tetragonal Nb3ZnMgIn [I4/mmm, no. 139]; PET-OMat-S (machine-learned potential); bulk modulus K 123 GPa
orthorhombic Mg4La2PtCu [Amm2, no. 38], (010) surface plane, 6.5 Å thin film; DFT-PBEsol; calculated bandgap energy 0.00 eV
monoclinic MgCd3Sn2O6 [Pm, no. 6], Ge(Sn) (site 2 of 2), 1 of 8 replaced; r²SCAN+D3(BJ); unit-cell parameter a 6.584 Å; unit-cell parameter b 3.303 Å; unit-cell edge length c 8.547 Å; doped-site bond distance d_avg, averaged over the 4 nearest neighbours 2.032 Å; relative variation of the volume per atom -0.927 %
tetragonal CaAg2Ge2 [I4/mmm, no. 139], neutral V(Ag), vs. pure elements, 25 atoms/cell; AM05 (remark: doubtful: it includes the strain energy of another functional's geometry); formation enthalpy 1.01 eV
tetragonal SrMgAg5 [I-4m2, no. 119], (100) surface plane, 3.6 Å thin film; HISS; density of states within about 0.2 eV of the Fermi energy 0.305 states/eV per atom
monoclinic Ca2Cu7Al3 [P2/m, no. 10]; hybrid DFT (HSE06); density of states within about 0.4 eV of the Fermi energy 0.355 states/eV per atom
Bi3InTe6 [Cmc21], (110) surface, 9.6 Å film; DFT (r2SCAN); electron affinity 4.60 eV
tetragonal Ca2Pd4ZnGe3 [P-4m2, no. 115], Ag(Pd) (site 1 of 3), 1 of 16 replaced; r²SCAN+SOC; density of states within about 0.4 eV of the Fermi energy 0.469 states/eV per atom
MoP2 [Cmc21], Zr substituting for Mo, 1 in 12; TM (remark: doubtful: it includes the strain energy of another functional's geometry); energy of substitution -0.27 eV
tetragonal MnRu2As [P4/mmm, no. 123], neutral V(As), vs. pure elements, 32 atoms/cell; r²SCAN+rVV10; formation enthalpy 1.47 eV
hexagonal close-packed Ba, (10-10) surface plane, 15.0 Å thin film; hybrid DFT (HSE06); work function φ 2.33 eV; vs experiment: Ba (phase not stated): work function 2.52 eV (mean of literature values, surface cleanliness less certain)
Cd3O2Cl2 [P21/c], (001) surface, 8.9 Å film; DFT (r2SCAN); VBM depth below vacuum 6.66 eV
triclinic InGa6P7 [P1, no. 1], neutral In(i), vs. pure elements, 28 atoms/cell; DFT-PBEsol (remark: doubtful); formation enthalpy 3.95 eV
rhombohedral Sc2BiSe [R-3m, no. 166], (10-10) surface plane, 4.6 Å thin film; hybrid DFT (HSE06); density of states within about 0.2 eV of the Fermi energy 0.286 states/eV per atom
low cristobalite (SiO2); N12-SX; calculated direct band gap 7.659 eV; vs experiment: SiO2 (P42/mnm): optical gap 8.75 eV (single crystal, 290 K, optical absorption threshold)
Fe2Co2Pd [I4/mmm], (101) surface, 10.9 Å film; DFT-PBEsol; work function φ 4.44 eV
cubic Sc2Zr6SO [Fm-3m, no. 225]; MS-PBEl; formation enthalpy -0.87 eV atom⁻¹
tetragonal La8PtPd5 [I-4, no. 82], neutral V(La) (next to 2 Pd and 1 Pt), simulation box of 28 atoms; hybrid DFT (HSE06); density of states within about 0.4 eV of the Fermi energy 0.731 states/eV per atom
hexagonal Ti3Co2Ga3 [P-62m, no. 189], (10-10) surface plane, 17.1 Å thin film; r²SCAN+rVV10; γ_surf 2.74 J/m^2
triclinic Fe8NiGa3 [P-1, no. 2], intermediate pair; DFT-PBEsol; density of states within about 0.4 eV of the Fermi energy 0.809 states/eV per atom; near-EF spin polarization -19.95 %; total magnetic moment per cell 35.47 Bohr magnetons; maximum local spin moment 2.288 Bohr magnetons
Ta3Mo2Cr3N4 [P4mm], neutral Mo-on-Cr antisite (14-fold site), 48-atom cell; DFT (r2SCAN); density of states within about 0.4 eV of the Fermi energy 0.304 states/eV per atom; near-EF spin polarization 5.61 %; total magnetic moment per cell 7.939 Bohr magnetons; maximum local spin moment 2.342 Bohr magnetons
Sr2In3Bi2 [C2/m], (110) surface, 4.7 Å film; DFT-PBEsol; average nearest-neighbor distance ⟨dNN⟩ 3.132 Å; film thickness t from the outermost nuclear positions 3.152 Å; min. internuclear distance 2.990 Å
monoclinic BaSr4O5 [C2/m, no. 12], (010) surface plane, 5.5 Å thin film; MACE-MPA-0 (machine-learned potential); γ_surf 1.11 J/m^2
Nb4MoCN4 [P3m1], neutral N-on-C antisite, 40-atom cell, from the pure elements; r²SCAN+D3(BJ)-ATM+SOC (remark: doubtful: it includes the strain energy of another functional's geometry); formation enthalpy -1.15 eV